Computed values

Formula & Symmetry & System & Functional & Result & experimental value \\
\hline
titanium tantalum tungsten carbide Ti2TaW2C5 & R-3m & - & r²SCAN & bulk modulus B_0 327 GPa & - \\
Ba2Sr2ZrW3O6N6 & Cc & - & HSE06 & computed min. direct gap 3.20 eV; computed band gap in the presence of spin-orbit coupling 1.72 eV & - \\
Bi3B4Br5 & R3 & - & r2SCAN+rVV10 & formation energy from the elements -0.41 eV/atom & - \\
hafnium molybdenum nitride Hf3MoN6 & Ia-3 & - & r²SCAN & bulk modulus B_0 243 GPa & - \\
bismuth indium selenide Bi2In2Se5 & P-3m1 & (0001)-oriented surface & r2SCAN+rVV10 & workfunction 4.79 eV & - \\
AgVP2S6 & P2/c & - & r2SCAN+rVV10 & ρ 3.35 g/cm3; E_hull (compound itself excluded from the hull) -16 meV atom⁻¹; cohesive energy (E_coh) 3.90 eV/atom & - \\
AgZn2ScO4 & P-3m1 & - & HSE06 & computed E_g 2.79 eV & - \\
silver copper scandium oxide AgCuSc2O4 & R-3m & - & HSE06 & computed min. direct gap 3.50 eV; computed band gap in the presence of spin-orbit coupling 3.10 eV & - \\
Ag2HgGeS4 & I-42m & - & DD-r2SCANH with spin-orbit coupling & E_g^dir − E_g (DD-r2SCANH) 0.00 eV & - \\
Ba2Sr2Ca2H7Cl4F & Pmm2 & - & r2SCAN+U ΔSCF, scaled to measurement & estimated position of the lowest-energy 4f–5d absorption of trivalent cerium 1.92 eV & - \\
iron aluminum boride Fe2AlB2 & Pbam & - & a learned potential, on slabs that it relaxed and DFT didn't & weighted surface energy ⟨γ⟩ from the Wulff construction (slabs optimised with an ML potential, not with DFT) 2.33 J/m²; area fraction of the dominant facet family in the Wulff shape (MLIP-relaxed slabs, no DFT relaxation) 32 %; Wulff shape flatness (MLIP-relaxed slabs, no DFT relaxation) 1.05; elongation of the Wulff polyhedron based on surface slabs relaxed by a machine-learned force field instead of DFT 1.09; sphericity Ψ of the Wulff construction from slabs optimized with a machine-learned interatomic potential and not with DFT 0.93 & - \\
Na14Li intermetallic & I4/m & Cu at infinite dilution & r²SCAN & enthalpy of solution of Cu 1.12 eV; solution energy of Cu at the solubility limit 1.19 eV; misfit volume of Cu -30.4 Å3; ΔH_sol(saturation) − ΔH_sol(elemental reference) 0.07 eV & - \\
delafossite LaCuO2 & R-3m & N on O's site & r2SCAN, against HSE06's band edges & donor level below the CBM 2.93 eV; deepest defect level measured from the nearest band edge 1.72 eV; acceptor charge transition level referenced to the VBM 1.72 eV; classical energy barrier to non-radiative capture at the defect 1.05 eV; acceptor-related emission peak energy 1.56 eV & - \\
CsK6Lu7Hf5O24 & C2/m & - & r²SCAN & G 29 GPa; Young's modulus of elasticity 74 GPa & - \\
zirconium aluminum carbide ZrAl4C4 & P-3m1 & (0001)-oriented surface & r²SCAN & γ_surf 1.20 J/m² & - \\
gadolinium gallium arsenide GdGa15As16 & I-43m & - & r²SCAN & bulk modulus B_0 69 GPa & - \\
PtSb32O47 & P1 & - & r2SCANh & computed band gap in the presence of spin-orbit coupling 2.28 eV; ρ 5.81 g/cm3; E_hull (compound itself excluded from the hull) 42 meV atom⁻¹ & - \\
lanthanum aluminum sulfide La3AlS6 & Cmc2_1 & - & HSE06 & formation energy from the elements -2.17 eV/atom & - \\
barium copper selenide BaCu2Se2 & I4/mmm & - & HSE06 & computed min. direct gap 1.22 eV; computed band gap in the presence of spin-orbit coupling 1.16 eV & BaCu2Se2 (Pnma): band gap = 1.8 eV (powder, 295 K, diffuse reflectance); BaCu2Se2 (Pnma): optical gap = 1.8 eV (roughly, at room temperature, by optical transmission and diffuse reflectance, on a polycrystal) \\
technetium silicide TcSi & Pm-3m & (110)-oriented surface & r²SCAN & γ_surf 1.89 J/m² & - \\
ZnAlSbTe & Pmn2_1 & - & HSE06 & computed min. direct gap 2.21 eV & - \\
tungsten silicide WSi & P2_13 & (210)-oriented surface & r²SCAN & workfunction 4.64 eV & - \\
rubidium copper niobium telluride Rb11Cu4Nb5Te20 & P1 & - & r2SCAN+rVV10 & ρ 4.58 g/cm3; cohesive energy (E_coh) 3.53 eV/atom & - \\
GdGe26Si26P & R3m & - & r²SCAN & largest atomic magnetic moment 7.01 μ_B; saturation magnetization 0.00 T; lowest energy among non-FM spin configurations, referenced to FM -2 meV per magnetic atom & - \\